* HfPt2SSe5, sheet, -2% uniaxial strain along a shortest lattice vector: HSE06@PBE theoretical band gap 1.30 eV
* rock-salt sodium bromide (#225): HSE06@PBE theoretical band gap 5.31 eV [experiment: band gap 7.5 eV (rock-salt, approximate)]
* KIn2CP (#99): LAK (remark: doubtful: so small a gap may close between the k-points) theoretical band gap 0.08 eV
* titanium platinum silicide (TiPtSi2) (#31), ε_biax = -1.5% in the (001) plane: DFT-r2SCAN theoretical band gap 0.00 eV
* CsLiTa2O6 (P4/mmm): RPBE theoretical band gap 2.11 eV
* tungsten tin telluride (WSnTe4) (#187): DFT-r2SCAN theoretical band gap 0.00 eV
* CsGaRe2O6 (P4/mmm), +1.12% shear strain between [100] and [001]: RPBE theoretical band gap 0.00 eV
* matlockite-type BaFCl (P4/nmm): GW (G₀W₀@PBE) theoretical band gap 8.20 eV
* intermetallic SrZrPt2Bi2 (#160): r²SCAN+rVV10 theoretical band gap 0.00 eV
* ferroelectric orthorhombic zirconia, +2% biaxial strain parallel to (100), zero out-of-plane strain: DFT-HSE06 theoretical band gap 5.38 eV [experiment: ZrO2 (phase not stated): band gap 5.8 eV (gate oxide)]
* Ga2Al2N2AsP (#3): LAK theoretical band gap 0.00 eV
* Al7InN4P4 (#8): DFT-PBEsol theoretical band gap 0.28 eV
* W2Se3Te (#156): DFT-HSE06 theoretical band gap 1.18 eV
* Ta2Nb4AsP5 (#8), uniaxially strained by +2% along [010], zero transverse strain: DFT-PBEsol theoretical band gap 0.00 eV
* HfWO5 (Pmn21): DFT-PBE theoretical band gap 0.96 eV
* Al2CO (P-4m2): HSEsol theoretical band gap 1.93 eV
* PbTiO2Te (#123): DFT-HSE06 theoretical band gap 0.00 eV
* A-type yttrium oxide: PBE0 theoretical band gap 6.56 eV [experiment: Y2O3 (Ia-3): band gap 5.6 eV (approximate)]
* intermetallic NaAg4Bi2 (#166): PBE+SOC theoretical band gap 0.00 eV
* WSSe (#164), uniaxially strained by +2.4% along [1-100], zero transverse strain: PBE0 theoretical band gap 1.92 eV [experiment: WSSe (P3m1): optical gap 1.9 eV (film, 1 layer, 0 K, photoluminescence)]
* Sr2FeTaO6 (P4/mmm): DFT-r2SCAN theoretical band gap 0.00 eV [experiment: Sr2FeTaO6 (alloy, Pnma): band gap 2.08 eV (nanostructure, diffuse reflectance)]
* In2Al2S5O (#5), +2% [100] uniaxial strain: DFT-PBEsol theoretical band gap 0.69 eV
* intermetallic WCu (#67): DFT-PBEsol theoretical band gap 0.00 eV
* Bi3SbTe6, isolated sheet, ε_biax = -1.2% in plane: DFT-HSE06 (remark: doubtful: the step to a band edge, which was taken from another method's bands, may not hold here) theoretical band gap 1.36 eV
* intermetallic FeWSn2 (#4): DFT-PBE theoretical band gap 0.00 eV
* Sc2Zn3Sb4 (P-43m), at 1 GPa: DFT-PBEsol theoretical band gap 0.54 eV
* InGaSSe (#187): DFT-HSE06 theoretical band gap 1.43 eV
* indium aluminum antimonide (InAlSb2) (#156), uniaxially strained by +1.5% along [11-20], zero transverse strain: LDA (VWN) (remark: doubtful: the gap is so narrow that the bands may be crossed or inverted) theoretical band gap 0.06 eV
* Hg2Zn2S3Se (Pm): RPBE theoretical band gap 0.41 eV
* rhombohedral barium titanate (#160): PBE0 (remark: doubtful: the step to a band edge, which was taken from another method's bands, may not hold here) theoretical band gap 4.51 eV [experiment: BaTiO3 (P4mm): band gap 3.23 eV]
* magnesium zinc selenide (MgZnSe2) (#115), +1% biaxial strain parallel to (100), zero out-of-plane strain: DFT-PBEsol theoretical band gap 1.50 eV
* zinc-blende ZnS (#216), shear strain of +1.5% between the [110] and [001] directions: GW (G₀W₀@LDA) theoretical band gap 3.35 eV [experiment: unstrained ZnS (cubic, F-43m): band gap 3.8 eV (single crystal)]